DFT results

Measurements on unstrained Bi2Te3 (tetradymite, R-3m) find an electron mass of 0.58 m_e (density-of-states). We ran HISS on rhombohedral Bi2Te3 (space group R-3m) (+1.6% uniaxial strain parallel to [0001]) and found that its me* is 0.13 m₀.
We ran DFT-HSE06 on Zn2GaBiO6 (space group R3) and found that its me* is 0.23 m₀.
We ran TASK on Sr2Ta2O7 (space group Cmc21) and found that its me* is 0.80 m₀.
When Sn3Ge3Cl16 (space group P1) (+4.5% uniaxial strain along [100], other dimensions held) is calculated with DFT (LDA), the me* is 1.32 m₀.
We ran DFT-HSE06 on Cd3MgS2Te2 (space group R3m) and found that its me* is 0.16 m₀.
We ran DFT-r2SCAN on triclinic BiNbO4 ((010) in-plane biaxial strain of +0.5%) and found that its me* is 1.10 m₀.
When pyrite-type MgTe2 (space group Pa-3) is calculated with DFT (LDA), the me* is 0.39 m₀.
We ran sX-LDA on Na2H2Te (space group C2/c) (remark: doubtful) and found that its me* is 0.32 m₀.
When ordered Mg0.25Zn0.75Te (space group P-43m) is calculated with DFT-PBEsol, the me* is 0.10 m₀.
Experiment gives Ga2O3 (alpha (corundum, rhombohedral), R-3c) an electron mass of 0.316 m_e (film, along c, infrared ellipsometry). We ran DFT-r2SCAN on alpha-Ga2O3 (space group R-3c) (+1.2% biaxial strain in the (10-10) plane) and found that its me* is 0.24 m₀.
We ran MS-B86bl on PbMgF4 (space group Cmcm) and found that its me* is 0.75 m₀.
Experimentally, SiC (phase not stated) has an electron mass of 0.6 m_e. We ran GFN1-xTB (tight binding) on 36H-SiC and found that its me* is 0.75 m₀.